Task: estimate the PET-OMAD-S (machine-learned potential) result for Rb2ZnSnTe4 (I-42m).
Answer: C44 9.32 GPa, isotropic Poisson ratio (VRH) 0.250, longitudinal acoustic velocity (polycrystalline average) 2.476 km s⁻¹, transverse acoustic velocity vT in polycrystalline form 1.430 km s⁻¹ and Debye temperature from elastic wave velocities 146.1 K

Q: What does r2SCAN+rVV10 give for beta-BeO (biaxially strained by +2.4% in the (001) plane)?
A: The average volume per atom is 7.4 Å^3/atom.
Experiment gives unstrained BeO (P42/mnm) a volume of 6.97 Å³/atom (diffraction).

Q: What does DFT (PBEsol) give for orthorhombic Nb2W2CN3 (Pmm2) (constrained to the V2W2CN3 lattice)?
A: The theoretical VBM–CBM gap is 0.00 eV.

Task: estimate the SCAN+rVV10 result for cubic MgTiIrGa (F-43m) (remark: doubtful).
Answer: electron effective mass m* 1.26 mₑ

Q: What does r2SCAN+D4 give for monoclinic TeSe2 (C2/m) (uniaxially strained by +2% along [001], zero transverse strain)?
A: The theoretical VBM–CBM gap is 0.42 eV.

Task: estimate the DFT (PBEsol) result for InGa5Bi6 (P3m1).
Answer: average volume per atom 32.8 Å^3/atom

Q: What does PET-MAD-S 1.6 (machine-learned potential) give for 4H-Ge (P63/mmc) (+3.6% biaxial strain in the (11-20) plane, other dimensions held) (remark: without LO-TO splitting)?
A: The highest optical phonon frequency at Γ is 269 cm^-1.
In the lab, unstrained Ge (diamond, Fd-3m) shows a highest zone-centre phonon of 300.7 cm⁻¹ (single crystal, 298 K, Raman scattering).

Q: What does DFT (PBEsol) give for rhombohedral MgGa2SiO6 (R3) (remark: without LO-TO splitting)?
A: The highest optical phonon frequency at Γ is 716 cm^-1.

Q: What does PET-MAD-S 1.6 (machine-learned potential) give for rhombohedral W2TiSi2C5 (R3m) (under uniaxial strain of +3% in the [0001] direction)?
A: The average volume per atom is 11.9 Å^3/atom.

Task: estimate the hybrid DFT (HSE06) result for tetragonal YSc3Pd4 (P4/mmm).
Answer: theoretical VBM–CBM gap 0.00 eV

Task: estimate the hybrid DFT (HSE06) result for cubic ScCu4In (F-43m) (uniaxially strained by +2.4% along [001], zero transverse strain).
Answer: theoretical VBM–CBM gap 0.00 eV

Q: What does vdW-DF3-opt1 give for WAl (Fd-3m)?
A: The mean density of states in a window of roughly ±0.2 eV centred on EF is 0.254 states/eV per atom and the average vF is 4.250 10⁵ m/s.